Computed values

H1 O5 P1 Si1 (C2/c, #15) by HSE06 -> calculated E_g 7.91 eV
Hf1 O6 Ta1 Y1 (C2/c, #15) by HSE06 -> calculated E_g 4.75 eV
Cs2SbO2(AsO4) (P21/m) by HSE06 -> calculated E_g 4.57 eV
N1 Si1 (Pbca, #61) by HSE06 -> calculated E_g 3.39 eV
Ge1 Mg3 N1 (Pm-3m, #221) by PBEsol -> calculated E_g 0.00 eV
monoclinic Sm2Ti2O7 by HSE06 (remark: 4f levels left out) -> calculated E_g 4.61 eV [lab value: Sm2Ti2O7 (Fd-3m): band gap = 3.5 eV]
F6 Hg1 Te1 (R3, #146) by HSE06 -> calculated E_g 4.17 eV
Cs2Ti2O5 (R-3m) by HSE06 -> calculated E_g 4.78 eV
La1 Rh1 S3 (Cmcm, #63) by DD-r²SCANH with spin-orbit coupling -> calculated E_g 0.96 eV
double perovskite Ba2LuBiO6 by HSE06 -> calculated E_g 3.64 eV
B2 Ba1 Se4 (Cccm, #66) by HSE06 -> calculated E_g 2.60 eV
O4 Sc1 V1 (P2/c, #13) by HSE06 -> calculated E_g 3.37 eV [lab value: O4 Sc1 V1 (I41/amd): optical gap = 3.49 eV (77 K, lowest band of the luminescence excitation spectrum)]
Be2 Cl6 Cs1 Na1 (P1, #1) by HSE06 -> calculated E_g 6.93 eV
B1 K1 O2 (R-3m, #166) by HSE06 -> calculated E_g 6.04 eV
Li2B2O5 (C2) by HSE06 -> calculated E_g 6.78 eV
K1 Na1 Te1 (P63mc, #186) by HSE06 -> calculated E_g 2.60 eV
PdBrCl (P3m1) by rev-vdW-DF2 -> calculated E_g 0.81 eV
FeOCl-type TiNBr by an optimally tuned hybrid with spin-orbit coupling -> calculated E_g 2.29 eV
Al1 Li3 P2 (Ibam, #72) by r2SCAN -> calculated E_g 2.13 eV [lab value: Al1 Li3 P2 (orthorhombic, Cmce): band gap = 2.75 eV (approximate value)]
Ir1 P1 Sr1 (P213, #198) by HSE06 -> calculated E_g 0.00 eV
Ac1 As1 O1 Zn1 (P4/nmm, #129) by r2SCAN -> calculated E_g 0.69 eV
Be2 I1 Th2 (P63/mmc, #194) by r2SCAN -> calculated E_g 0.00 eV
As2 Lu3 Te1 (P-3m1, #164) by r²SCAN+rVV10 -> calculated E_g 0.00 eV
Cs1 I3 Sc1 (P63/mmc, #194) by HSE06 -> calculated E_g 1.17 eV